Calculated properties

B₂SnZr₂ (Cmmm, no. 65) by DFT-r2SCAN -> formation enthalpy -0.70 eV atom⁻¹
CaAu2 (P6/mmm) by DFT-PBEsol -> total magnetic moment per atom 0.00 μB per atom
CaLi₄S₂Se (R3̄m, no. 166), temperature: 300, bands: hse06, carriers: holes, doping: 19 by phonons at Γ and the response to a field (r2SCAN) -> low-frequency dielectric constant used as input to AMSET 8.5, effective energy of the polar optical phonons 47 meV
SnWO4 (P21/c), gap: G0W0, wavelength: 589, thickness: 500 by an independent-particle absorption spectrum (r2SCAN, shifted to G0W0's gap) -> calculated absorption onset offset E_onset − Eg 0.03 eV, n(589 nm) 2.35, optical anisotropy Δn (589 nm) 0.150
MgPdBi (F-43m) by DFT-r2SCAN -> total magnetic moment per atom 0.00 μB per atom
ClInS₄Sb₂ (C2/m, no. 12) by r2SCAN+rVV10 -> D_calc 4.45 g/cc, energy relative to competing phases -9 meV/atom, cohesive energy 3.35 eV atom⁻¹
dolomite-type BaTi(BO3)2 (R-3) by r2SCAN, of the electrons alone, at long wavelengths -> n 1.955, optical anisotropy Δn 0.230
AsF₄Tl (P2₁/m, no. 11) by DFT-r2SCAN -> calculated bandgap energy 4.75 eV
AgCNS (P6₃mc, no. 186) by DFT-r2SCAN -> calculated bandgap energy 2.58 eV [lab value: AgCNS (C2/c): band gap 3.4 eV (powder, nanostructure, diffuse reflectance)]
H₂O₂Sr (Pnma, no. 62) by DFT-HSE06 -> calculated minimum direct band gap 6.09 eV
As₃CsGeO₆ (R3m, no. 160) by DFT-r2SCAN -> calculated bandgap energy 2.39 eV
KLiO₄W (P6₃, no. 173) by DFT-r2SCAN -> average volume per atom 17.5 Å³/atom
scheelite-type BaMoO4 (I41/a), temperature: 600 by Boltzmann equation in PET-MAD (on a structure that the potential relaxed and DFT didn't) -> κ-weighted median phonon MFP (MLIP, BTE, 600 K) 7.0 nm
Li2BeSbH (P3m1) by DFT-HSE06 -> formation enthalpy -0.33 eV atom⁻¹
LiHCl2 (Pmn21) by DFT-HSE06 -> total magnetic moment per atom 0.00 μB per atom
Cl₃H₂Li (C2/c, no. 15) by DFT (LDA) -> TDDFT absorption depth at 30.4 nm 328.8 nm, TDDFT absorption depth at 58.4 nm 13.0 nm, R(30.4 nm) from TDDFT 0.26 %, R(58.4 nm) from TDDFT 7.3 %, ratio of the absorption depth at 30.4 nm to that at 58.4 nm 25.3